Calculated properties

When Lu5Se4S (space group I4/mmm) is calculated with PBEsol, the density of states within about 0.2 eV of the Fermi level is 0.404 states/eV per atom.
When anti-CdI2-type Ti2O (+2.25% shear strain between [0001] and [1-100]) is calculated with PBEsol, the density of states within about 0.2 eV of the Fermi level is 0.366 states/eV per atom, the mean Fermi velocity is 3.686 10⁵ m/s, the energy relative to the unstrained cell is 2.032 meV/atom and the shear stress is 2.397 GPa.
We ran GAM on Ge2H4O2SSe (space group Pc) and found that its mean electron effective mass is 0.72 m_e.
When Sr3Hg2P4 (space group C2/m) (+3% biaxial strain in the (010) plane) is calculated with vdW-DF3-opt2, the volume is 25 Å³/atom.
We ran r2SCAN on HfTiIr2Co2Ga2 (space group P-4m2) and found that its volume is 14 Å³/atom.
When SnPtSSe3 (space group Cm) is calculated with HSE06+D3, the density is 6.984 g/cm³, the mean distance to the nearest neighbour is 2.477 Å, the lattice constant a is 11.86 Å, the lattice constant b is 3.719 Å, the lattice constant c is 6.402 Å and the β of the conventional cell is 101.1 °.
As measured, unstrained NbCo2Al (Fm-3m) has an ordered moment of 0.67 μB (for Co). When NbCo2Al (space group Fm-3m) (on the lattice of NbIr2Al) is calculated with r2SCAN, the density of states within about 0.2 eV of the Fermi level is 0.283 states/eV per atom, the mean Fermi velocity is 3.784 10⁵ m/s, the spin polarisation near the Fermi level is 59.23 % and the largest spin moment on one atom is 1.340 μB.
We ran PET-MAD-S 1.6 (machine-learned potential) on Ta2Nb5 (space group I4/mmm) (-1% biaxial strain in the (001) plane) and found that its volume is 18 Å³/atom.
We ran LDA on Co3AsO8 (space group R-3m) (at 20 GPa) and found that its net magnetic moment is 0.2 μB/atom.
When Co2CrGaO6 (space group R3) (-0.8% biaxial strain in the (0001) plane) is calculated with WC, the theoretical band gap is 0.3 eV.
In the lab, LiCrO2 (R-3m) shows an ordered moment of 2.68 μB (for Cr, give or take 0.13). We ran r2SCAN on layered LiCrO2 (spins alternating (0001) planes) and found that its largest spin moment on one atom is 2.864 μB.
We ran vdW-DF-cx on CsK2Cl3 (space group P-3m1) and found that its elastic constant C33 is 23.49 GPa, its elastic constant C44 is 14.24 GPa, its Poisson's ratio (Hill average) is 0.276, its longitudinal speed of sound in a polycrystal is 3.304 km/s, its transverse speed of sound in a polycrystal is 1.837 km/s and its elastic Debye temperature is 187.1 K.
We ran HSE06 on Bi2Si2O7 (space group C2/m) (+1% biaxial strain in the (001) plane) and found that its theoretical band gap is 3.4 eV.
When IrCoGa2 (space group P4/mmm) is calculated with MACE-MPA-0 (machine-learned potential), the lowest optical phonon at the zone centre (negative if imaginary) is 103.5 cm⁻¹.
We ran LDA on VRuCoNi (space group Pmmm) and found that its net magnetic moment is 0.0 μB/atom.
When MgZnSSe (space group P2/m) (at 6 GPa) is calculated with vdW-DF3-opt1, the density of states within about 0.2 eV of the Fermi level is 0.184 states/eV per atom.
When Lu2ZnSi (space group P4/mmm) is calculated with PBEsol, the volume is 20 Å³/atom.
We ran SOGGA on PdPtSi2 (space group P4mm) (-0.5% uniaxial strain along [100]) and found that its volume is 14 Å³/atom.
We ran vdW-DF on Sn3SiO8 (space group I-42m) (remark: doubtful) and found that its hole mass (harmonic mean over directions) is 4.553 m_e.
We ran r2SCAN on Rb2SBr4 (space group I4/mmm) (+4.5% shear strain between [100] and [001]) and found that its energy relative to the unstrained cell is 1.623 meV/atom and its shear stress is 0.305 GPa.
When Bi2Ge3O9 (P63/m) is measured, the volume is 14.86 Å³/atom (diffraction). When Bi2Ge3O9 (space group P63/m) is calculated with PET-OMat-S+D3(BJ) (machine-learned potential), the volume is 15 Å³/atom.
We ran PET-OMat-S (machine-learned potential) on ScNi2B2C (space group I4/mmm) and found that its bulk modulus is 191 GPa.
We ran HSE06 on Hf2SnGeO8 (space group I-4m2) (+1.5% shear strain between [110] and [001]) and found that its theoretical smallest direct gap is 5.089 eV.
When Na4K2I5Cl (space group C2/m) (+2.4% shear strain between [010] and [001]) is calculated with DSH (remark: doubtful: the differences between the cells may be largely numerical noise or rounding), the theoretical band gap is 5.9 eV.